DFT results

At the r2SCAN+rVV10 level, the (011) surface plane of orthorhombic SrGa2S4 in Cccm shows a surface energy of 0.4 J/m².
According to DFT-r2SCAN, alpha-Mg2C3 has a net magnetic moment of 0.0 μB per atom.
According to DFT-r2SCAN, cubic MoZn7 in Fm-3m has a shear modulus of 51 GPa and a Young's modulus of 135 GPa.
At the DFT-r2SCAN level, the (010) surface of CaPdIn4 in Cmcm shows a work function of 4.1 eV.
According to isotropic Eliashberg theory in PBEsol, NbNi5Cu2 in I4/mmm has a superconducting temperature by isotropic Eliashberg theory of 0.0 K.
At the DFT-r2SCAN level, cubic PtGaSn in F-43m shows a volume of 20 Å³ per atom.
At the Boltzmann equation in the hybrid HSE06 level, orthorhombic La2CuInS5 in Pnma shows a share of the lattice thermal conductivity that is tunnelling between modes at 300 K by the Boltzmann equation in HSE06 of 26.94 %, a ratio of the best direction's lattice thermal conductivity to the worst's at 300 K by the Boltzmann equation in HSE06 of 2.08, a lattice thermal conductivity in its worst direction at 300 K by the Boltzmann equation in HSE06 of 0.76 W/(m K), a mean width of the phonons, as a share of their frequency, at 300 K by the Boltzmann equation in HSE06 of 5.09 % and a mean lattice thermal conductivity in HSE06 at 300 K of 1.11 W/(m K).
At the r2SCAN+U, with HSE06's ε∞ level, orthorhombic Sr3Fe2O5 in Immm shows a static dielectric constant of 14.
At the Boltzmann equation in PET-MAD, on a structure that the potential relaxed and DFT didn't level, rhombohedral MgAl2O4 in R3m (temperature: 300) shows a share of the lattice thermal conductivity that is tunnelling between modes at 300 K by the Boltzmann equation in a learned potential of 3.36 %, a share of the heat-carrying phonons' scattering that is by four-phonon collisions at 300 K by the Boltzmann equation in a learned potential of 2.8 %, a free path beyond which half of the heat is carried at 300 K by the Boltzmann equation in a learned potential of 75.5 nm, a lattice thermal conductivity along a at 300 K by the Boltzmann equation in a learned potential of 22.61 W/(m K), a lattice thermal conductivity along b at 300 K by the Boltzmann equation in a learned potential of 22.61 W/(m K) and a lattice thermal conductivity along c at 300 K by the Boltzmann equation in a learned potential of 28.40 W/(m K). Experiment gives MgAl2O4 (Fd-3m) a thermal conductivity of 19 W/(m K) (295 K). Experiment gives MgAl2O4 (spinel, Fd-3m) a thermal conductivity of 14.6 W/(m K) (298 K).
According to DFT-HSE06, AlVO4 in Cmcm has a calculated least direct gap of 4.75 eV.
According to r2SCAN+U, Fe2AlO2(BO3) in Pbam (remark: without scattering by spins) has a lattice thermal conductivity along a at 600 K by the Boltzmann equation in r2SCAN+U of 3.40 W/(m K), a lattice thermal conductivity along b at 600 K by the Boltzmann equation in r2SCAN+U of 3.52 W/(m K), a lattice thermal conductivity along c at 600 K by the Boltzmann equation in r2SCAN+U of 7.07 W/(m K), a lattice thermal conductivity in its best direction at 600 K by the Boltzmann equation in r2SCAN+U of 7.07 W/(m K) and a mean lattice thermal conductivity with one isotope of each element at 600 K by the Boltzmann equation in r2SCAN+U of 4.77 W/(m K).
According to DFT-r2SCAN, CdI2-type IrTe2 has a resistivity at 300 K of 45 μΩ cm. Experiment gives IrTe2 (C2/m) a resistivity of 120 μΩ cm (polycrystal, 300 K, PPMS resistivity).
At the DFT-r2SCAN level, NiAlO3 in P-1 shows a net magnetic moment of 0.0 μB per atom.
According to r2SCAN+U, monoclinic Bi2MgMnO6 in C2/c has a bulk modulus of 122 GPa.
According to DFT-r2SCAN, hexagonal Mn5Si3 in P63/mcm has a net magnetic moment of 1.8 μB per atom.
At the r2SCAN+rVV10 level, the (101) surface of GdPt3Si in P4mm shows a surface energy of 1.9 J/m².